- orthorhombic Si4TiW in F222, orthorhombic: PET-MAD-S 1.6 (machine-learned potential) lowest zone-centre optic mode frequency (negative when imaginary) 180.5 cm-1
- PbGe3 in P3m1, on the lattice of SnGe3: SevenNet-l3i5 (machine-learned potential) lowest zone-centre optic mode frequency (negative when imaginary) 11.57 cm-1
- orthorhombic O4SnZr in Cmmm, orthorhombic, -2% isotropic strain within the (010) plane: MACE-MPA-0 (machine-learned potential) lowest zone-centre optic mode frequency (negative when imaginary) 99.86 cm-1
- trigonal N3Sc2Y in P-3m1, trigonal, -2% uniaxial strain parallel to [0001]: DFT-r2SCAN lowest zone-centre optic mode frequency (negative when imaginary) 155.9 cm-1
- trigonal Ga4STe3 in P3m1, trigonal, -2% isotropic strain within the (0001) plane: PBE+D3(BJ) lowest zone-centre optic mode frequency (negative when imaginary) 17.67 cm-1
- orthorhombic Pb2SSe in Amm2, orthorhombic: rev-vdW-DF2 lowest zone-centre optic mode frequency (negative when imaginary) -29.57 cm-1
- MoSSe, sheet, in-plane εxx = εyy = +3%: PET-OMat-S (machine-learned potential) lowest zone-centre optic mode frequency (negative when imaginary) 195.3 cm-1
- KLaTi2O6 in Amm2: DFT-PBE lowest zone-centre optic mode frequency (negative when imaginary) 60.63 cm-1
- cubic AgCoF6K2 in Fm-3m, cubic: MACE-MPA-0 (machine-learned potential) lowest zone-centre optic mode frequency (negative when imaginary) -69.33 cm-1
- InGaAlP3 in P3m1, -2.25% uniaxial strain along [1-100]: PET-OMAD-S (machine-learned potential) lowest zone-centre optic mode frequency (negative when imaginary) 52.29 cm-1
- TiTaNb2Co4 in Amm2: PET-OMat-S (machine-learned potential) lowest zone-centre optic mode frequency (negative when imaginary) 109.0 cm-1
- trigonal HfS4Ti in P-3m1, trigonal, -1.2% uniaxial strain parallel to [0001]: r2SCAN+rVV10 lowest zone-centre optic mode frequency (negative when imaginary) 34.09 cm-1
- rutile GeO2, -1% isotropic strain within the (001) plane: DFT-PBEsol lowest zone-centre optic mode frequency (negative when imaginary) 148.2 cm-1, ε∞ (isotropic average) 4.366, orientationally averaged refractive index in the long-wavelength limit 2.090 [observed: unstrained GeO2 (P42/mnm): electronic permittivity = 4.4 (along c); unstrained GeO2 (crystalline, 6-coordinated Ge, P42/mnm): refractive index = 2.016 (at 589 nm, mean over crystal directions if anisotropic)]
- orthorhombic InPS6Sr2 in Pmm2, orthorhombic: PET-OMat-S (machine-learned potential) lowest zone-centre optic mode frequency (negative when imaginary) -204.6 cm-1
- tetragonal CuLaOS in P4/nmm, tetragonal: PET-OMAD-S+D3(BJ) (machine-learned potential) lowest zone-centre optic mode frequency (negative when imaginary) 33.92 cm-1
- hexagonal MoTe4W in P-6m2, hexagonal, -0.8% uniaxial strain parallel to [1-100]: rVV10 lowest zone-centre optic mode frequency (negative when imaginary) 21.86 cm-1
- hexagonal AlN2Sc in P-6m2, hexagonal: MACE-MPA-0 (machine-learned potential) lowest zone-centre optic mode frequency (negative when imaginary) -100.2 cm-1
- cubic Cu2O in Pn-3m, cubic: DFT-PBEsol lowest zone-centre optic mode frequency (negative when imaginary) 64.60 cm-1
- monoclinic GeO6Si2 in C2, monoclinic: MACE-MPA-0 (machine-learned potential) lowest zone-centre optic mode frequency (negative when imaginary) 114.8 cm-1
- tetragonal In2O6W in P42/mnm, tetragonal, +2% isotropic strain within the (001) plane: DFT-PBE lowest zone-centre optic mode frequency (negative when imaginary) 53.32 cm-1
- SnSiC2 in P63mc, -1.6% biaxial strain in the (0001) plane: PET-OMAD-S+D3(BJ) (machine-learned potential) lowest zone-centre optic mode frequency (negative when imaginary) 78.60 cm-1
- Co4HfZrSi4 in Cmmm: PET-OMat-S (machine-learned potential) lowest zone-centre optic mode frequency (negative when imaginary) 98.27 cm-1
- tetragonal ClIn4La3 in I4/mcm, tetragonal: PET-OMat-S (machine-learned potential) lowest zone-centre optic mode frequency (negative when imaginary) 51.78 cm-1
- tetragonal Al3Co in P4/mmm, tetragonal, +1.2% uniaxial strain parallel to [100]: PET-OMat-S (machine-learned potential) lowest zone-centre optic mode frequency (negative when imaginary) 61.15 cm-1
- HfZrO4 in Pc, -0.5% biaxial strain in the (010) plane: DFT-PBEsol lowest zone-centre optic mode frequency (negative when imaginary) 123.3 cm-1, ε∞ (isotropic average) 5.144, orientationally averaged refractive index in the long-wavelength limit 2.268
- 2H-CrSe2, +1% isotropic strain within the (0001) plane: rev-vdW-DF2 lowest zone-centre optic mode frequency (negative when imaginary) 23.65 cm-1
- orthorhombic Ga2N3Y in Immm, orthorhombic: DFT-r2SCAN lowest zone-centre optic mode frequency (negative when imaginary) -264.8 cm-1
- NaInO2 in R-3m: DFT-PBEsol lowest zone-centre optic mode frequency (negative when imaginary) -112.9 cm-1
- B4 MgO, +3% isotropic strain within the (11-20) plane: DFT-PBEsol lowest zone-centre optic mode frequency (negative when imaginary) 172.5 cm-1, ε∞ (isotropic average) 3.041 [observed: unstrained MgO (Fm-3m): electronic permittivity = 2.95 (square of refractive index)]
- NTi, +1.5% uniaxial strain parallel to [111]: MEAM (force field) lowest zone-centre optic mode frequency (negative when imaginary) 461.5 cm-1
- monoclinic InN6Sc4Y in Cm, monoclinic: PET-OMAD-S+D3(BJ) (machine-learned potential) lowest zone-centre optic mode frequency (negative when imaginary) 149.9 cm-1
- InGa2P3 in I-4m2, -2.4% uniaxial strain along [100]: DFT-r2SCAN lowest zone-centre optic mode frequency (negative when imaginary) 75.87 cm-1, ε∞ (isotropic average) 9.479, orientationally averaged refractive index in the long-wavelength limit 3.079